Within AM05, Zr2CuAsP (#156) (at 10 GPa) is found to have a density of states within about 0.2 eV of the Fermi level of 0.503 states/eV per atom. Sc2Ru3Co (R-3m) was studied in PET-OMat-S (machine-learned potential), where its bulk modulus equals 176 GPa. NaCl-type gallium telluride (-0.75% uniaxial strain along [001]) was studied in vdW-DF-cx, where its density of states within about 0.2 eV of the Fermi level equals 0.413 states/eV per atom, its mean Fermi velocity equals 11.05 10⁵ m/s, its energy relative to the unstrained cell equals 0.404 meV/atom and its uniaxial stress, positive in tension equals -0.750 GPa. Within vdW-DF-cx, Mg2AgAlTe4 (#121) is found to have a mean electron mass of 0.15 m_e. K2Se5 (potassium pentaselenide) (#12) (at 2 GPa) was studied in HSE06 hybrid DFT, where its longest distance from Se to its first shell of neighbours equals 2.642 Å and its change in volume equals -8.769 %. As measured, PbO2 (P42/mnm) has a volume of 13.88 Å³/atom (diffraction). Within DFT-LDA, PbO2 (lead dioxide) (#141) is found to have a volume of 16 Å³/atom. AuC2N3 (#63) was studied in LC-ωPBE, where its calculated band gap equals 8.3 eV. Sr3NiN2O (#123) (+1.5% biaxial strain in the (001) plane, other dimensions held) was studied in r2SCAN meta-GGA, where its hole mass (harmonic mean over directions) equals 0.993 m_e, its largest spin moment on one atom equals 1.072 μB, its energy relative to the unstrained cell equals 4.131 meV/atom and its mean in-plane stress, positive in tension equals 2.558 GPa. Within HSE06 hybrid DFT, Zr3InN (Pm-3m) (-1% uniaxial strain along [001]) is found to have a calculated band gap of 0.0 eV. Pb4Hg2SeTe5 (#8) was studied in GGA-PBEsol, where its calculated smallest direct gap equals 0.678 eV. Within optB88-vdW, Mo2VS6 (#12) is found to have a density of states within about 0.2 eV of the Fermi level of 0.354 states/eV per atom, a spin polarisation near the Fermi level of 31.09 % and a largest spin moment on one atom of 0.210 μB. Within PBEsol+DMFT, AlB2-type CrB2 (P6/mmm) is found to have a largest lasting moment of a d shell in the paramagnet of 1.031 μB, a largest instantaneous moment of a d shell of 2.139 μB and a mass enhancement of the quasiparticles of 2.528. Within r2SCAN meta-GGA, In2Ga2P3As (#160) is found to have a calculated band gap of 0.9 eV. ScTiIr2 (#123) was studied in RPA@r2SCAN (remark: doubtful: it includes the strain energy of another functional's geometry), where its energy of formation equals -1.0 eV/atom. GeH3Cl (chlorogermane) (#36) was studied in HSE06+D3, where its calculated smallest direct gap equals 6.284 eV. NiPt6In (P4/mmm) (+2% biaxial strain in the (100) plane) was studied in r2SCAN+rVV10, where its calculated band gap equals 0.0 eV.